Computed values

monoclinic BiBr (C2/m) was studied in r2SCAN+rVV10, where its atomic volume equals 35 Å3/atom.
BaB2O4 (Pbca) was studied in DFT (r2SCAN), where its theoretical density equals 3.75 g cm⁻³ and its cohesive energy of the solid equals 6.57 eV/atom. In the lab, BaB2O4 (β, R3c) shows a density of 3.849 g/cm³.
Within r2SCAN+U, tetragonal CsNa2MnO4 (I-42m) is found to have a net spin moment of 0.0 μB/atom.
tetragonal LiUN2 (I41/amd) was studied in DFT (r2SCAN), where its atomic volume equals 13 Å3/atom. Experiment gives it a volume of 13.31 Å³/atom (diffraction).
Within r2SCAN+rVV10, triclinic FeRuF6 (P-1) is found to have a maximum local moment m_max of 3.95 Bohr magnetons, a magnetic polarization J of 0.00 T and a ferromagnetic stabilization energy relative to the lowest competing magnetic order of -125 meV per magnetic atom.
trigonal Cs4ZnSbCl3 (P3m1) was studied in hybrid DFT (HSE06), where its calculated E_gap equals 1.2 eV.
monoclinic Zn2I3Br (C2) was studied in hybrid DFT (HSE06), where its calculated E_gap equals 4.0 eV.
hexagonal HfMoSi (P-62m) was studied in DFT-PBE, where its E_form equals -0.6 eV/atom.
tetragonal Pt7Pb (I4/mmm) was studied in DFT (r2SCAN), where its K0 equals 225 GPa.
monoclinic Sr2Co2O5 (Cc) was studied in r2SCAN+U, where its theoretical density equals 5.17 g cm⁻³.
Within DFT-PBE, A15 V3Au is found to have a theoretical density of 10.05 g cm⁻³, a decomposition energy (negative if stable) of -5 meV per atom, a cohesive energy of the solid of 4.86 eV/atom and a DOS at the Fermi level of 1.66 per eV per atom.
Within DFT-PBE, tetragonal V2OsB2 (P4/mbm) is found to have an atomic volume of 10 Å3/atom.
Within DFT (r2SCAN), monoclinic YS2 (P21/c) is found to have an E_form of -2.0 eV/atom.
monoclinic Ir3TeBr7 (Cm) was studied in G0W0 with spin-orbit coupling, where its calculated E_gap equals 2.2 eV.
Within r2SCAN+U+rVV10, orthorhombic Na3CrCl5 (Cmmm) is found to have a theoretical density of 2.33 g cm⁻³ and a decomposition energy (negative if stable) of 98 meV per atom.
rhombohedral YOF (R-3m) was studied in HSE06+D3, where its calculated E_gap equals 6.7 eV. In the lab, it shows a band gap of 7.2 eV (powder).
Within DFT (r2SCAN), CaMn3TiO8 (Cm) is found to have an E_form of -2.6 eV/atom.
Cs3BiCl6 (P42/m) was studied in r2SCAN+rVV10, where its theoretical density equals 4.04 g cm⁻³, its decomposition energy (negative if stable) equals -22 meV per atom and its cohesive energy of the solid equals 3.26 eV/atom. Experimentally, Cs3BiCl6 (C2/c) has a density of 3.64 g/cm³ (298 K).
tetragonal Li3MgIr2Sb2 (I-42d) was studied in DFT-PBE, where its theoretical density equals 8.72 g cm⁻³, its decomposition energy (negative if stable) equals 67 meV per atom, its cohesive energy of the solid equals 3.72 eV/atom and its DOS at the Fermi level equals 0.47 per eV per atom.
Within hybrid DFT (HSE06), ThTe2I2 (C2/m) is found to have a calculated E_gap of 1.4 eV.
trigonal BaCd2Sb2 (P-3m1) was studied in DFT (r2SCAN), where its elastic shear modulus equals 20 GPa and its elastic modulus (E) equals 51 GPa.
Within HSEsol, orthorhombic Tl2ZrO3 (Cmcm) is found to have an E_form of -1.9 eV/atom.
tetragonal Co5Se4I2 (P-4m2) was studied in r2SCAN+rVV10, where its atomic volume equals 24 Å3/atom.
Within r2SCAN+U, monoclinic MnS2O7 (C2) is found to have an E_form of -1.6 eV/atom.